Calculated properties

Crystal	Space group	Case	Method	Remark	Result	expt.
PbSi5C5Sn	Cm, no. 8	at the lattice parameters of GeSi5C5Sn	PBEsol	-	DOS within ~0.4 eV of EF 0.185 states/eV per atom	-
ScZnAlO4	R3m	+2% biaxial strain in the (0001) plane	PBE	-	strain energy Es 7.490 meV per atom; mean in-plane stress σ∥ (positive = tensile) 5.177 GPa	-
Hf2CSi	Imm2, no. 44	-	LDA	-	DOS within ~0.2 eV of EF 0.737 states/eV per atom; average Fermi velocity 3.293 10⁵ m/s	-
GeSi3C6	Cm, no. 8	biaxially strained by +1% in the (001) plane	PBE	-	DOS within ~0.2 eV of EF 0.158 states/eV per atom; strain energy Es 2.107 meV per atom; mean in-plane stress σ∥ (positive = tensile) 3.740 GPa	-
β-titanium	-	at 20 gigapascals	PBE	-	DOS within ~0.2 eV of EF 1.843 states/eV per atom; average Fermi velocity 3.512 10⁵ m/s	-
Nb4AsP3	Pmm2	-	SevenNet-l3i5 (machine-learned potential)	-	G_VRH 93.08 GPa; Young's modulus E in the Hill approximation 238.2 GPa	-
GaAlSb2	P-4m2, no. 115	-	TPSS	-	min. optical phonon freq. at Γ (imag. as negative) 67.51 1/cm	-
Co2ZrV2	I4/mmm, no. 139	-	r2SCAN	doubtful: it includes the strain energy of another functional's geometry	E_form 0.12 eV/atom	-
BeSO4	I-4	-	PBE	-	calculated Eg 6.93 eV	-
SnSiSe4	I-4, no. 82	-	r2SCAN	-	conduction-band effective mass 0.81 mₑ	-
W3MoS8	Imm2, no. 44	biaxially strained by -1% in the (010) plane	PBE+D3(BJ)	-	volume per atom 17.1 Å^3/atom	-
sodium bismuthate (NaBiO3)	R3c, no. 161	relaxed from the Cc phase	SevenNet-0 (machine-learned potential)	-	E_form -1.14 eV/atom	-
Mg2PbSnS4	Cmmm	-	PBE	-	calculated Eg 0.00 eV	-
CoFe	P-6m2	-	PBE	-	DOS within ~0.2 eV of EF 1.704 states/eV per atom; average Fermi velocity 2.540 10⁵ m/s	-
Ru2GeSi	P21, no. 4	[001] axis strained uniaxially by +1.6%	HSE06@PBE	doubtful: the k-points may have missed a band edge, or a crossing of bands	calculated Eg^dir 0.451 eV	unstrained RuSi0.5Ge0.5 (alloy, P213): band gap 0.2 eV (electrical transport)
SiZrO4	I-4m2, no. 119	under biaxial strain of -3.6% in the (001) plane, other dimensions fixed	GW (G0W0@PBE)	-	calculated Eg^dir 5.302 eV	-